formula, space group, system, functional, remark, result, experiment
ordered Ba0.5Sr0.5TiO3, Fm-3m, -, r²SCAN+rVV10, -, formation enthalpy -3.50 eV/atom, -
AlH3, R-3c, -, HSE06+D3, -, formation enthalpy -0.05 eV/atom, "formation enthalpy = -11.4 kJ/mol (powder, calorimetry)"
B2 YRh, Pm-3m, -, revPBE, -, length of lattice vector a 3.455 Å, a = 3.407 Å (experimental lattice constant quoted from Seipler et al.)
KEuGeS4, P2_1, -, GGA-PBE, -, spin magnetic moment μS on the europium atom 6.37 μB, -
B35 iron monogermanide, -, -, r²SCAN, -, atomic volume 14.7 Å3/atom, FeGe (P213): volume = 12.89 Å³/atom (diffraction)
zinc-blende GaN, F-43m, -, r²SCAN0, -, length of lattice vector a 4.471 Å, "a = 4.5 Å (zincblende, 298 K)"
Y2Mo4O15, P2_1/c, -, optB86b-vdW, -, length of lattice vector a 6.789 Å; b-axis lattice constant 9.633 Å; c lattice constant 10.538 Å; angle β between lattice vectors a and c 105.57 degrees, "a = 6.811, b = 9.583, c = 10.512 Å (monoclinic, single crystal, 293 K, single-crystal X-ray diffraction, on the paper's own axes)"
half-Heusler ZrCoSb, F-43m, -, PBE+D3, -, elastic stiffness coefficient c33 292 GPa; elastic stiffness coefficient c44 73.5 GPa; elastic stiffness coefficient c66 73.5 GPa, -
rocksalt sodium iodide, -, -, "PET-OMat, harmonic, on a structure that the potential relaxed and DFT didn't", -, zone-centre transverse optical phonon frequency 101 cm^-1, zone-centre TO phonon = 117 cm⁻¹ (infrared reflectivity oscillator fit)
KZn4(BO3)3, P2/c, structure relaxed at the r²SCAN level, "G0W0 and the Bethe-Salpeter equation, for the lowest exciton, which may be dark or indirect", -, calculated optical bandgap (Eg^opt) 5.20 eV, -
lithium trivanadate (LiV3O8), P2_1/m, -, DFT-LDA, -, calculated bandgap 1.59 eV, -
hcp elemental magnesium, -, -, LAK, without LO-TO splitting, highest phonon wavenumber at q = 0 (without LO–TO splitting) 261 cm^-1, "highest zone-centre phonon = 7.23 THz (hcp, 290 K, Γ3+ mode, from force-constant fit to measured phonon data)"
c-Zr3N4, I-43d, -, SCAN, -, atomic volume 11.1 Å3/atom, volume = 10.94 Å³/atom (diffraction)
ammonium chloride (NH4Cl), P-43m, -, B3LYP, -, length of lattice vector a 3.924 Å, -
cubic silicon diphosphate, Pa-3, -, MS2, -, atomic volume 11.2 Å3/atom, SiP2O7 (P21/c): volume = 10.88 Å³/atom (diffraction)
Mg2Cu, Fddd, -, HSE06+D3, -, formation enthalpy -0.09 eV/atom, formation enthalpy = -29 kJ/mol (by calorimetry)